First-principles data

At the r2SCAN level, SrMnN2 in P21/c shows a V/N of 14.4 Å^3/atom.
According to r2SCAN+U, Ba3Fe2O6 in I4/mmm has an energy gain ΔE of the spin-spiral (SS) state vs. the lowest collinear state of 0.0 meV per magnetic atom, a deviation from collinearity of the nearest mutually rotated spins in the spin spiral of 0.00 degrees and a spin rotation per unit length along the spiral propagation direction of 0 ° per nm.
According to r2SCAN, FeCu in P4/mmm has a formation energy per atom of 0.13 eV/atom. As measured, FeCu (alloy, Fm-3m) has a formation enthalpy of 25.99 kJ/mol (DSC heat of decomposition into Fe and Cu).
At the HSE06 level, aluminum thiophosphate (AlPS4) in P222 shows a calculated E_g (direct) of 3.86 eV.
According to r2SCAN, the (001) surface of TaAs in I41md has a surface energy σ of 2.32 J/m2.
According to r2SCAN+rVV10, Hg2ZnS3 in Cmc21 has a density of 6.70 g/cm3, a signed distance to the hull of all other phases (positive above) of 32 meV/atom and a cohesive energy of the solid of 2.52 eV/atom.
At the r2SCAN level, Ba2Au17 in R-3m shows an elastic shear modulus of 20.5 GPa and a Young's modulus E of 58 GPa.
According to r2SCAN, a (010) slab of cerium(III) vanadium(III) oxide (CeVO3) in Pnma has a surface energy σ of 1.45 J/m2.
According to r2SCAN+rVV10, a (011) slab of Pd(AsF6)2 in P-1 has a surface energy σ of 0.26 J/m2.
According to r2SCAN, a (103) slab of CuCrRhSe4 in Imma has a surface energy σ of 0.76 J/m2.
According to r2SCAN, Ti4TaRe in P4/mmm has a formation energy per atom of -0.10 eV/atom.
At the r2SCAN level, Tb3CoNi in C2/m shows a density of 8.80 g/cm3, a signed distance to the hull of all other phases (positive above) of 31 meV/atom and a density of states at the Fermi level of 0.64 per eV per atom.
At the r2SCAN+DMFT at 600 K level, BaNi4O8 in R-3m shows a percentage of magnetic-ion-derived states at the poorer edge of the DMFT gap E_g, reported as 0 if E_g is zero or set by a wide band of 0.00 %.
According to r2SCAN, NiPtGe2 in P21/m has a K_0 of 155 GPa.
At the r2SCAN+rVV10 level, Rb3AuPb4 in Pmmn shows an elastic shear modulus of 8 GPa and a Young's modulus E of 20 GPa.
According to r2SCAN, a (01-11) slab of Y3ZnIn2 in P-3m1 has a surface energy σ of 1.11 J/m2.